[r2SCAN+D3(BJ)-ATM] beta-GaAlO3 in C2/m: calculated band gap = 4.3 eV [observed: GaAlO3 (alloy, R-3c): band gap = 6.45 eV (film, XPS energy-loss onset)]